Simulation summary

[HSE06+D3] orthorhombic perovskite HfSrO3 (Pnma): cell volume per atom = 13.3 A^3/atom
[RPBE] monoclinic MnBiO3 (C2/c): formation energy per atom = -1.27 eV atom⁻¹
[MS2] B33 ZrNi (Cmcm): longitudinal wave velocity vl = 5.25 km s⁻¹, shear wave velocity = 2.43 km s⁻¹, θD = 315 K [experimental value: Debye temperature = 270 K (CrB type)]
[r2SCAN0] Pb2NbO2(SeO3)2Cl (P21), on the r2SCAN structure: theoretical smallest direct band-gap energy Eg,dir = 4.76 eV
[optB86b-vdW] rock-salt NbC (Fm-3m): transverse optical phonon frequency at the Γ point = 530 cm^-1 [experimental value: zone-centre TO phonon = 17 THz (zone-centre optical mode, TO and LO not distinguished)]
[DFT-PBE] Cd4As2Br3 (Pa-3): theoretical smallest direct band-gap energy Eg,dir = 0.98 eV
[rev-vdW-DF2] Heusler Co2MnSi (Fm-3m): spin magnetic moment μS on the cobalt atom = 1.06 μB, spin magnetic moment μS on the manganese atom = 2.88 μB [experimental value: ordered moment = 0.75 μB (Heusler, for Co), ordered moment = 3.57 μB (Heusler, for Mn)]
[HSE06 with spin-orbit coupling] corundum-type Ta2Mg4O9 (P-3c1), based on the r2SCAN crystal structure: theoretical smallest direct band-gap energy Eg,dir = 5.92 eV
[revTPSS] tetragonal Mg3SrSiN4 (I4_1/a): cell volume per atom = 12.6 A^3/atom [experimental value: volume = 12.40 Å³/atom (293 K, diffraction)]
[BEEF-vdW] MnSn2 (I4/mcm): formation energy per atom = 0.02 eV atom⁻¹ [experimental value: formation enthalpy = -27.4 kJ/mol (tetragonal, 298 K)]
[AM05] gray As (R-3m): K0 = 52 GPa [experimental value: bulk modulus = 41.2 GPa (single crystal, single-crystal X-ray diffraction in helium at room temperature)]
[HSE06+D3] 2MC-Sb5O7I: theoretical smallest direct band-gap energy Eg,dir = 3.55 eV [experimental value: optical gap = 3.3 eV (2MC, single crystal, 298 K, optical absorption edge)]
[B3LYP] rock-salt YbSe (Fm-3m): formation energy per atom = -2.19 eV atom⁻¹ [experimental value: formation enthalpy = -443.9 kJ/mol (298 K)]
[BLYP] LiAlSi2O6 (C2/c): cell volume per atom = 10.3 A^3/atom [experimental value: volume = 9.73 Å³/atom (293 K, diffraction)]
[DFT (LDA)] matlockite-type BiOBr: cell volume per atom = 19.8 A^3/atom [experimental value: volume = 20.64 Å³/atom (diffraction)]
[optB88-vdW] spinel V2MnO4: unit-cell edge length a = 8.455 angstrom [experimental value: a = 8.52 Å (cubic spinel, 298 K)]